Si4CGe3 [P-4m2], As substituting for Ge (site 1 of 2), 1 in 12 / BEEF-vdW (remark: doubtful: it includes the strain energy of another functional's geometry) / substitution energy 0.10 eV
ordered LaCo2Si0.5Ge0.5N [Amm2, No. 38] / DFT-r2SCAN / volume 14.3 Å³ per atom
wurtz-stannite Li2CdGeS4 / DFT-HSE06 / calculated smallest direct gap 3.465 eV [experimental value: optical gap 3.1 eV (diffuse-reflectance spectroscopy)]
ZrIr2Zn [Fm-3m, No. 225], point defect Ru_Ir, 1 out of 16 / DFT-HSE06 / density of states within about 0.4 eV of the Fermi level 0.130 states/eV per atom
Hf4C2AsSe [P-6m2, No. 187] / PET-OMAD-S (machine-learned potential) (remark: without LO-TO splitting) / top optical phonon 553 cm⁻¹
BiSb2GaSe6 [Cm, No. 8], freestanding sheet, thickness of 3 layers / DFT-HSE06 / calculated band gap 0.90 eV
2H-Si / M05 / calculated widest gap near the Fermi level 2.355 eV / calculated gap between filled and empty levels 2.355 eV [experimental value: band gap 1.2 eV (4-layer polytype, optical transmission)]
V3W3Mo2 [Immm] / PET-OMat-S (machine-learned potential) / energy of formation -0.09 eV per atom
LaSeO3F(010) [P21/m, No. 11], 7.4 Å thick / DFT-r2SCAN (remark: doubtful: the cells may differ in a second way, such as a distortion that only some of them made, so their differences needn't come from the stated change) / electron affinity 1.96 eV
PdAgTl2Cl6 [Fm-3m, No. 225], point defect Tl_Ag^{0}, vs. pure elements, 40 atoms/cell / r2SCAN+SOC (remark: doubtful: it includes the strain energy of another functional's geometry) / defect formation energy -0.35 eV
CsLi2BaBr5 [P4/mmm], La substituting for Ba, 1 in 4 / DFT-PBEsol / net spin moment of the cell 1 μB / largest spin moment on one atom 0.414 μB
FeCo3Pd2(10-10) [P-3m1, No. 164], 9.0 Å thick / HSEsol (remark: doubtful: it includes the strain energy of another functional's geometry) / surface energy 1.75 J/m²
Ti2WNi [Fm-3m], Mo substituting for Ti, 1 in 16 / DFT-r2SCAN / substitution energy 0.47 eV
ordered Al0.625In0.125Ga0.25Sb0.5As0.5 [P1, No. 1] / SCAN (remark: doubtful: it includes the strain energy of another functional's geometry) / energy of mixing from Al5Ga3Sb4As4 and Al5In3Sb4As4 in the Cm structure 5.379 meV/atom
SnTeS4 [C2/m, No. 12], freestanding sheet, thickness of 3 layers / HSE06+D3 / calculated smallest direct gap 1.529 eV
Hf2TiSe2Te4, point defect Br_Te (next to 3 Hf) in a sheet, 1 out of 12 / DFT-PBEsol (remark: doubtful) / density of states within about 0.4 eV of the Fermi level 0.339 states/eV per atom